| Compound | Symmetry | observed | Method | Remark | Bulk elastic modulus [GPa] |
|---|---|---|---|---|---|
| rocksalt ZrN | - | bulk modulus 216 GPa (single crystal, from measured single-crystal elastic constants) | DFT-LDA | - | 280 |
| Cs2HgSe | Pm-3m | - | MACE-MPA-0 (machine-learned potential) | - | 7 |
| Sn5Si7 | Cm | - | PET-OMat-S (machine-learned potential) | - | 56 |
| SnSi5 | P2/m | - | PET-OMAD-S (machine-learned potential) | - | 76 |
| B3 ZnO | - | ZnO (hexagonal, P63mc): bulk modulus 143 GPa (polycrystal, 293 K) | PW91 | - | 132 |
| YSc2GaN4 | I4/mmm | - | SevenNet-l3i5 (machine-learned potential) | - | 189 |
| PtPb2 | P-3m1 | - | DFT-LDA | - | 62 |
| YIn2N3 | Immm | - | MACE-MPA-0 (machine-learned potential) | - | 153 |
| rocksalt SnS | - | SnS (alpha): bulk modulus 36.6 GPa | GGA-PBEsol | doubtful | 61 |
| L21 TiAlRu2 | - | - | GGA-PBE | - | 211 |
| RuCuNb2 | P4/mmm | - | GGA-PBEsol | - | 210 |
| InGa4ScN6 | P3m1 | - | MACE-MPA-0 (machine-learned potential) | - | 127 |
| Pd2Si | Fm-3m | - | r²SCAN | - | 176 |
| ordered KCd0.5Zn0.5Bi | P-6m2 | - | GGA-PBEsol | - | 21 |
| PbGe7 | Pmm2 | - | GFN1-xTB (tight binding) | - | 64 |
| Al3NAs2 | I-4m2 | - | PET-OMat-S (machine-learned potential) | - | 91 |
| B2 TiZn | - | - | GGA-PBE | - | 113 |
| Sb | R-3m | Sb (trigonal, R-3m): bulk modulus 42 GPa | vdW-DF | - | 46 |
| FeCoNi2B4 | Cm | - | MACE-MPA-0 (machine-learned potential) | - | 241 |
| RuFe2Pd | P4/mmm | - | MACE-MPA-0 (machine-learned potential) | not the ground state | 167 |
| ordered Hf0.375Ti0.625N | P4/mmm | - | SevenNet-l3i5 (machine-learned potential) | - | 269 |
| AuBe | Pm-3m | - | GGA-PBEsol | - | 167 |
| Eu2STe | P4/mmm | - | PET-OMat-S (machine-learned potential) | - | 41 |
| Mg2TiSnO6 | R3 | - | MACE-MPA-0 (machine-learned potential) | - | 153 |
| ordered AlAs0.5Sb0.5 | P3m1 | - | GGA-PBEsol | - | 61 |
| HgCd3S3Te | Cm | - | SevenNet-l3i5 (machine-learned potential) | - | 47 |
| zincblende Si0.5Ge0.5 | - | - | GFN1-xTB (tight binding) | - | 76 |
| Ba4Al2TaNbO12 | I4/mmm | - | MACE-MPA-0 (machine-learned potential) | - | 146 |
| Ta2Mo2Co11Ni | Amm2 | - | MACE-MPA-0 (machine-learned potential) | - | 231 |
| BaAg2Se2 | I4/mmm | - | GGA-PBE | - | 48 |
| CuZn2AlSe4 | I-42m | - | PET-OMat-S (machine-learned potential) | - | 60 |
| PbSn3O8 | Cmmm | - | MACE-MPA-0 (machine-learned potential) | - | 159 |